First-principles data

Sc6O6SeS2 (space group P-31m) | MACE-MPA-0 (machine-learned potential) (remark: without LO-TO splitting) | ω_max(Γ): 471 cm⁻¹
ordered Cd0.6Zn0.4Te0.8Se0.2 (space group Cm), at 6 GPa | revM06 | theoretical band gap Eg: 3.33 eV
W3GaC2 (space group P63/mmc) | PET-OMAD-S (machine-learned potential) | average volume per atom: 12.2 Å3/atom
Hf-Mo-Co compound Hf5MoCo4 (space group P4/mmm) | r²SCAN | compression modulus: 154 GPa
1T''-VTe2 (space group C2/m), -1% biaxial strain in the (010) plane | vdW-DF-cx | DOS near EF (about ±0.2 eV): 0.560 states/eV per atom
chalcopyrite AgGaS2 (space group I-42d), +2.4% biaxial strain in the (100) plane | GGA-PBEsol | directionally averaged hole effective mass (harmonic mean): 0.349 m0 | median energy of optical transitions: 5.046 eV | energy relative to the unstrained structure: 4.661 meV/atom | ⟨σ∥⟩ (tension positive): 1.540 GPa
LiNbO3-type TiFeO3 | r²SCAN | average volume per atom: 10.3 Å3/atom [experiment: TiFeO3 (R-3): volume = 10.53 Å³/atom (diffraction)]
β-cristobalite SiO2 (space group I-42d), +2.25% shear strain between [100] and [001] | HSE06+BSE | ground-state direct-exciton binding energy: 1.327 eV | RI at 589 nm (incl. excitons): 1.521 [experiment: unstrained SiO2 (amorphous, fused quartz): refractive index = 1.47 (approximate); unstrained SiO2 (α-quartz, P3121): exciton binding energy = 0.6 eV (single crystal, approximate, absorption edge minus first exciton peak)]